Zn<sub>2</sub>OS (#122) was studied in r²SCANh, where its E<sub>form</sub> equals -1.28 eV per atom. a Cu<sub>8</sub>In<sub>7</sub>CrSe<sub>8</sub>S<sub>8</sub>(100) slab (#5) was studied in r²SCAN, where its surface energy γ equals 0.47 J m-2. Within HSE, AgMg<sub>2</sub>GaTe<sub>4</sub> (silver magnesium gallium telluride) (#121) is found to have a total magnetic moment per atom of 0.00 μ_B/atom. The (10-1) surface of Sr3Ni2Ga3 (C2/m) (no spin) was studied in r²SCAN, where its surface energy γ equals 0.79 J m-2. rubidium pentasulfide (#19) was studied in r²SCAN+rVV10, where its volume per atom equals 27.8 Å³/atom. In the lab, Rb2S5 (P212121) shows a volume of 28.90 Å³/atom (diffraction). Within r²SCAN+rVV10, LiTi<sub>5</sub>Te<sub>10</sub> (lithium titanium telluride) (#2) is found to have a shear modulus G of 22 GPa and a Young's modulus (Y) of 53 GPa. Within HSE, ordered Cd<sub>0.5</sub>Zn<sub>0.5</sub>S (#115) is found to have a calculated min. direct gap of 2.52 eV, a calculated density of 4.45 g/cc and a signed distance to the hull of all other phases (positive above) of 18 meV/atom. CeCuSi2 (Cmcm) was studied in r²SCAN, where its calculated density equals 5.99 g/cc, its signed distance to the hull of all other phases (positive above) equals 23 meV/atom, its energy of cohesion equals 4.92 eV per atom and its D(E<sub>F</sub>) equals 0.40 per eV per atom. calcite-type scandium borate was studied in r²SCAN+U, where its volume per atom equals 10.0 Å³/atom. Experiment gives ScBO3 (R-3c) a volume of 9.93 Å³/atom (diffraction). intermetallic Co<sub>2</sub>VSn (#225) was studied in r²SCAN, where its largest local moment equals 1.20 Bohr magnetons, its μ<sub>0M</sub> equals 0.66 T, its absolute DOS spin polarization at E<sub>F</sub> equals 100 % and its min(E<sub>non</sub>-FM) − E<sub>FM</sub> equals 82 meV per magnetic atom. In experiments on Co2VSn (Fm-3m), the saturation moment per atom is 0.302 μB (L2_1 Heusler). CsPO2NH (R-3) was studied in r²SCAN, where its volume per atom equals 16.1 Å³/atom. SrCu2GeSe4 (Ama2) (face: (1 0 0)) was studied in a search for surface states (r²SCAN), where its calculated energy range of the band gap covered by surface states equals 0.00 eV, its calculated band gap narrowing due to occupied surface states equals 0.00 eV and its calculated extension of empty surface states into the gap from the conduction band edge equals 0.00 eV. Within r²SCAN+rVV10, Cd<sub>30</sub>OTe<sub>24</sub>Se<sub>6</sub> (#8) (spin polarisation off) is found to have a calculated density of 5.73 g/cc and an energy of cohesion of 2.50 eV per atom. Within RPBE, a chalcopyrite silver gallium selenide(110) slab (remark: on (110), C next to Se, O to Ga) is found to have a RPBE activation energy for CO<sub>2</sub> dissociation from the gas phase of 1.933 eV, a DFT-RPBE energy of side-by-side CO<sub>2</sub> dissociation products of 1.54 eV and a RPBE transition-state energy for CO<sub>2</sub> dissociation of 1.93 eV. SrEr<sub>2</sub>O<sub>4</sub> (strontium erbium oxide) (#62) was studied in r²SCAN, where its elongation of the equilibrium crystal shape equals 1.057, its flatness of the equilibrium crystal shape equals 1.14, its Wulff area ratio A<sub>hkl</sub>/A<sub>total</sub> for the dominant form equals 26 %, its surface energy weighted by Wulff facet area fractions equals 1.31 J m-2, its E<sub>f</sub> of a 5 nm nanoparticle equals -3.557 eV per atom and its Wulff crystal sphericity equals 0.94. Within r²SCAN+rVV10, a SrAg<sub>2</sub>GeS<sub>4</sub>(100) slab (#23) (remark: perhaps lowered by a distortion) is found to have a surface energy γ of 0.46 J m-2.